Compound; Space group; System; measured; Theory; Remark; Result
Ca3GeO; No. 74; -; Ca3GeO (Pm-3m): volume = 21.14 Å³/atom (diffraction); SevenNet-0 (machine-learned potential); -; mean atomic volume 21 Å³/atom
B2 RuAl; Pm-3m; (110) surface, 6.3 Å film; -; WC; -; DOS within ~0.2 eV of EF 0.949 states/eV per atom
InHF2; No. 123; substitutional Sn impurity at the In site, 1 in 8; -; DFT-r2SCAN; doubtful: it includes the strain energy of another functional's geometry; substitution energy E_sub 0.8 eV
ZrGe; No. 225; -; -; DFT-r2SCAN; -; "DOS within ~0.2 eV of EF 0.214 states/eV per atom; ⟨vF⟩ 5.117 10⁵ m/s"
CoNiSi4 (11-20); No. 166; 7.6 Å film; -; DFT-PBE; -; work function Φ 4.9 eV
Ni5Pd3Ag2Cu2In4; No. 8; -; -; DFT-PBEsol; -; computed E_gap 0.0 eV
GaS; No. 166; 2D slab, 3 layers; GaS (P63/mmc): ionisation energy = 6.5 eV (ultraviolet photoemission in ultrahigh vacuum); PBE+D3(BJ); -; ionization potential (IP) 5.8 eV
Hf3CN2; No. 164; substitutional O impurity at the C site, 1 in 4; -; vdW-DF-C09; doubtful: it includes the strain energy of another functional's geometry; substitution energy E_sub -3.2 eV
rutile SnO2 (001); No. 136; 6.4 Å film; -; PET-OMAD-S (machine-learned potential); -; surface formation energy 1.8 J m-2
Sn2Si4C5Ge; No. 8; -; -; SevenNet-l3i5 (machine-learned potential); -; "isotropic shear modulus μ (Hill approximation) 71.12 GPa; E_VRH 181.7 GPa; Voigt-Reuss-Hill Poisson ratio ν_VRH 0.277; Vickers hardness HV from an empirical formula 10.74 GPa"
Pd3In (111); No. 221; 9.1 Å film; -; PET-MAD-S 1.6 (machine-learned potential); -; surface formation energy 1.3 J m-2
InGaN2 (11-20); No. 156; 10.1 Å film; -; r2SCAN+D4; -; E_vac − E_CBM 4.5 eV